With MEAM (force field), we obtain for FeMn in P4/nmm a volume per atom of 12.0 Å3/atom.

With PET-OMAD-S (machine-learned potential), we obtain for wurtzite indium nitride (+2.25% shear strain between [11-20] and [0001]) (remark: without LO-TO splitting) an ω_max(Γ) of 553 cm-1. In experiments on InN (F-43m), the highest zone-centre phonon is 457 cm⁻¹ (film, Raman scattering).